triclinic Cd1 Hg1 Mg4 Se6 (P1) was studied in WC, where its calculated band gap equals 1.4 eV.
Within PBEsol, Pt5PdCo6 (Immm) (+0.8% biaxial strain in the (001) plane) is found to have a density of states within about 0.4 eV of the Fermi level of 1.175 states/eV per atom, a spin polarisation near the Fermi level of -58.11 %, a largest spin moment on one atom of 1.891 μB and a mean in-plane stress, positive in tension of 2.469 GPa.
Within PBEsol, Ti5WCo4 (P4/mmm) (at 4 GPa) is found to have a volume of 13 Å³ per atom.
Within PBEsol, monoclinic Ge1 Mg2 Si1 Sr2 (P21/m) is found to have a volume of 25 Å³ per atom.
orthorhombic Cl (elemental chlorine) (Cmce) (1.5 GPa) was studied in r²SCAN+D3(BJ) (remark: without LO-TO splitting), where its highest zone-center phonon equals 498 cm⁻¹. Measurements on Cl (Cmce) at ambient pressure find a highest zone-centre phonon of 540 cm⁻¹ (15 K, Raman spectroscopy).
cubic barium titanium oxide (Pm-3m) (biaxial ε∥ = -0.8%, (001) plane) was studied in HSE06, where its calculated smallest direct gap equals 3.275 eV. Experiment gives unstrained BaTiO3 (Pm-3m) a band gap of 3.41 eV (thermal gap from high-temperature equilibrium conductivity (above 600 C), conductivity minimum vs PO2).
trigonal Co3 Mn2 Zn1 (P-3m1) was studied in r2SCAN, where its formation energy equals -0.1 eV per atom.
Within PBEsol+DMFT, Cd2FeHgTe4 (Pmm2) is found to have a largest lasting moment of a d shell in the paramagnet of 3.844 μB and a largest instantaneous moment of a d shell of 3.872 μB.
tetragonal Cs2 F6 Fe1 Rb1 (I4/m) (FM state) was studied in HSE06, where its magnetic moment equals 0.5 μB per atom.
Within PBEsol, cubic Al1 Pt7 (Fm-3m) (in the Hg7Al lattice) is found to have a calculated band gap of 0.0 eV.
orthorhombic Cu1 Ni1 (Pmma) was studied in PBEsol, where its density equals 9.398 g/cm³, its mean distance to the nearest neighbour equals 2.460 Å, its lattice constant a equals 4.070 Å, its lattice constant b equals 2.468 Å, its lattice constant c equals 4.301 Å and its mean distance from the Ni site to its 12 nearest neighbours equals 2.480 Å.
V4ZnC2As (P-6m2) was studied in HSE06, where its calculated band gap equals 0.0 eV.
Within PBEsol+SOC, monoclinic Cr1 Cu1 P2 Se6 (C2) is found to have a magnetic moment of 0.3 μB per atom.
monoclinic Cr3 Fe2 O12 (P21/c) was studied in r2SCAN (remark: not the ground state), where its formation energy equals -1.7 eV per atom.
Within LAK, tetragonal Ca1 Sb1 Sr1 (I4/mmm) (remark: doubtful: it includes the strain energy of another functional's geometry) is found to have a formation energy of -1.0 eV per atom.
tetragonal Cu1 In2 S4 (I-4) was studied in MACE-MPA-0 (machine-learned potential), where its formation energy equals -0.4 eV per atom.
rhombohedral Co3 Ru1 W2 (R-3m) was studied in PBEsol, where its reflectance at 589 nm equals 66.38 %, its refractive index at 589 nm equals 3.155 and its refractive index at 193 nm equals 1.160.
orthorhombic Ca1 Pb2 Te3 (Immm) was studied in PET-OMat-S (machine-learned potential) (remark: without LO-TO splitting), where its highest zone-center phonon equals 155 cm⁻¹.
monoclinic Ta2 Te3 (C2/m) (biaxial ε∥ = +1%, (001) plane) was studied in r²SCAN+D3(BJ), where its volume equals 27 Å³ per atom. Experiment gives unstrained Ta2 Te3 (C2/m) a volume of 25.83 Å³/atom (diffraction).
monoclinic ordered Zn0.5Cd0.5Se2 (P21/c) ([001]–[010] shear strain: +6.75%) was studied in r2SCAN (remark: doubtful), where its electron effective mass equals 0.53 electron masses.
Within r2SCAN, monoclinic AgTaO3 (silver tantalate) (C2/m) (6 GPa) is found to have an electron effective mass of 0.52 electron masses.
Within MVS, tetragonal Ag2 Pd3 (P4/mmm) (biaxial ε∥ = +1%, (001) plane) is found to have a calculated band gap of 0.0 eV.
Within PBEsol, MnPtGe (P63/mmc) is found to have a density of states within about 0.2 eV of the Fermi level of 0.589 states/eV per atom, a spin polarisation near the Fermi level of -25.41 %, a largest spin moment on one atom of 3.352 μB, an orbital moment of the most magnetic element of 0.007 μB, a shear modulus (Hill average) of 38.51 GPa and a Young's modulus (Hill average) of 106.5 GPa.
Within vdW-DF-cx, tetragonal Cs1 Ge2 La1 O6 (P4/mmm) is found to have a density of states within about 0.2 eV of the Fermi level of 0.141 states/eV per atom.
Within SevenNet-l3i5 (machine-learned potential), monoclinic Cu11 Mn3 (C2/m) is found to have a bulk modulus of 110 GPa.
Within r2SCAN, orthorhombic Al5 Co6 Ga1 (Cmmm) ((001) biaxial strain, ε∥ = +1%, ε⊥ = 0) is found to have a density of states within about 0.4 eV of the Fermi level of 0.487 states/eV per atom, an energy relative to the unstrained cell of 3.242 meV/atom and a mean in-plane stress, positive in tension of 4.440 GPa.
tetragonal Mg1 Pd4 Pt4 (I4/mmm) was studied in AM05, where its density of states within about 0.2 eV of the Fermi level equals 1.221 states/eV per atom.
tetragonal Mn1 Mo7 (P4/mmm) was studied in TASK (remark: doubtful), where its magnetic moment equals 0.3 μB per atom.
HfZr2Se3Te2S (Cm) was studied in r²SCAN+D3(BJ), where its formation energy equals -1.4 eV per atom.
monoclinic In4 O8 Si1 (C2/m) was studied in r2SCAN, where its electron effective mass equals 0.25 electron masses.
Within HSE06+D3, triclinic C18H14O2Se2 (P-1) ((001) biaxial strain, ε∥ = +3%, ε⊥ = 0) is found to have a calculated smallest direct gap of 1.771 eV, an energy relative to the unstrained cell of 0.798 meV/atom and a mean in-plane stress, positive in tension of 0.639 GPa.
Within SevenNet-l3i5 (machine-learned potential), tetragonal Fe1 Mn1 Ni9 Pt1 (P4mm) is found to have a formation energy of -0.1 eV per atom.